DFT results

compound & space group & case & method & remark & top optical phonon [cm⁻¹] & lab value \\
\hline
S$_{3}$Zr & P2$_{1}$/m, monoclinic & uniaxially strained by +1% along [100] & HSE06+D3 & without LO-TO splitting & 559 & unstrained S3Zr (P21/m): highest zone-centre phonon 525 cm⁻¹ (Raman) \\
HfTa & Fd$\bar{3}$m, cubic & using the HfW cell parameters & DFT-PBEsol & without LO-TO splitting & 164 & - \\
AuBaGaLa & F$\bar{4}$3m, cubic & - & DFT-HSE06 & without LO-TO splitting & 113 & - \\
CNNbTi & P2$_{1}$/m, monoclinic & - & PET-OMat-S (machine-learned potential) & without LO-TO splitting & 653 & - \\
Ga$_{2}$O$_{4}$Zn spinel & - & uniaxially strained by -1% along [111] & DFT-r2SCAN & without LO-TO splitting & 714 & unstrained Ga2O4Zn (Fd-3m): highest zone-centre phonon 714 cm⁻¹ (Raman) \\
Au$_{2}$GeTe$_{3}$ & Cmc2$_{1}$, orthorhombic & - & r2SCAN+D3(BJ) & doubtful: the cells may differ in a second way, such as a distortion that only some of them made, so their differences needn't come from the stated change; without LO-TO splitting & 219 & - \\
In3Se2S2 & C2/m & -4.5% biaxial strain in the (001) plane, other dimensions held & DFT-PBEsol & without LO-TO splitting & 268 & - \\
LaAuZn2Ga & Imm2 & - & PET-OMat-S (machine-learned potential) & without LO-TO splitting & 214 & - \\